Calculations on cubic Fe3Si (Fm-3m) with SevenNet-0 (machine-learned potential) yield a volume of 11.0 Å³ per atom. Measurements on it find a volume of 11.24 Å³/atom (diffraction).